Calculated properties

According to r2SCAN, CsTaB2O6 [Pmn21, #31] has a mass density of 4.90 g/cm^3 and a cohesion energy of 6.60 eV per atom.
At the r2SCAN+rVV10 level, BaCrCl4 [I4/mcm, #140] shows an atomic volume of 27.9 Å³ per atom.
At the HSE06+D3 level, AgBiSeBr2 [C2/m, #12] shows a heat of formation of -0.51 eV per atom.
At the r2SCAN level, Cs2SiAs2 [Ibam, #72] shows a mass density of 4.08 g/cm^3, a formation energy ΔE_cp relative to the most competing phases of -111 meV/atom and a cohesion energy of 2.96 eV per atom.
According to r2SCAN, Ba2EuBiO6 [C2/m, #12] has a net magnetization of 0.00 μB/atom.
According to r2SCAN, CoFeO2 [Aem2, #39] has an atomic volume of 11.6 Å³ per atom.
At the DD-r2SCANH with spin-orbit coupling level, K3InBr3Cl [Pm-3m] shows a calculated energy gap of 3.37 eV.
At the PBE level, LaFe4B4 [P42/n, #86] shows a maximum local moment m_max of 0.13 Bohr magnetons, a saturation magnetization of 0.06 T, a magnitude of the spin polarization at the Fermi level of 48 % and a magnetic energy difference ΔE = E_other − E_FM (lowest-energy other order) of 0.0 meV per magnetic atom.
According to HSE06 with spin-orbit coupling, Rb2NiAs2 [Cmcm] has a calculated energy gap of 1.55 eV.
According to HSEsol, NaGaTeSe [I212121, #24] has an atomic volume of 29.0 Å³ per atom.
At the PBE level, Ce2Ag8Al9 [R-3m] shows a heat of formation of -0.25 eV per atom.
At the r2SCAN+rVV10 level, Ca3CrN3 [R-3, #148] shows an atomic volume of 15.2 Å³ per atom. As measured, Ca3CrN3 (Cmcm) has a volume of 15.72 Å³/atom (diffraction).